Computed values

1. PdNiInSn (P4mm), -3.6% uniaxial strain along [001], other dimensions held: HSE06 calculated band gap 0.00 eV
2. carbon disulfide (CS2) (Pbcn): DD-PBE0 calculated band gap 5.60 eV
3. Ti2ZrAl4O12 (R-3), +3% uniaxial strain along [11-20], other dimensions held: r2SCAN calculated band gap 3.37 eV
4. SnPb3S3Se (R3m): TASK calculated band gap 1.05 eV
5. Ni2Sn3 (P-3m1): rSCAN calculated band gap 0.00 eV
6. MoBi2O6 (Aea2): r2SCANh calculated band gap 2.91 eV; vs experiment: MoBi2O6 (Aurivillius layered, Pca21): band gap 2.72 eV (powder, 300 K, UV-Vis diffuse reflectance)
7. Nb2SiC (P63/mmc), +2% biaxial strain in the (0001) plane, other dimensions held: revTPSS calculated band gap 0.00 eV
8. Bi2Cr2Ra (I4/mmm), at 1 GPa: HSE06 calculated band gap 0.00 eV
9. SrTe3 (P-421m), at 0.5 GPa: HSE06 calculated band gap 1.23 eV
10. Hg6S5Se (P31m), on the lattice of Cd6S5Se: PBEsol+U calculated band gap 0.00 eV
11. Zr5Zn2Al (I4/mmm): HSE06 calculated band gap 0.00 eV
12. RuLaCs2O6 (Fm-3m): LDA (VWN) calculated band gap 0.00 eV
13. Na2CaHfTe4 (P2/m), +2% biaxial strain in the (010) plane, other dimensions held: HLE16 calculated band gap 0.60 eV
14. Cs2TiF2I4 (C2/m): HSEsol calculated band gap 1.82 eV
15. Ru3Ta (Pm-3m): HSE06 calculated band gap 0.00 eV
16. MnTi2CrZr2 (Cmcm): WC calculated band gap 0.00 eV
17. CoRuZr2 (R-3m): HSE06 (remark: not the ground state) calculated band gap 0.00 eV
18. C10H10FeN4O10 (P-1), at 3 GPa: rVV10 calculated band gap 0.25 eV
19. Zn3Hg3CdTe7 (R3m): HSE06 calculated band gap 0.76 eV
20. IrCuCs2Cl6 (Fm-3m): HSE06 calculated band gap 2.01 eV
21. HfSi5N8 (I-4): HSE06 calculated band gap 4.77 eV
22. hafnium oxide (HfO2) (P42/nmc), +0.8% uniaxial strain along [110]: HSE06 calculated band gap 6.34 eV; vs experiment: unstrained HfO2 (amorphous): band gap 5.7 eV (electron energy loss spectroscopy)
23. GaNiInF6 (P312): HISS calculated band gap 5.07 eV
24. ordered Al0.25In0.75Se (Cm), P1 order with 0% unlike pairs: HSE06+D3 (remark: doubtful: a label or description may not fit the structure that was computed) calculated band gap 1.53 eV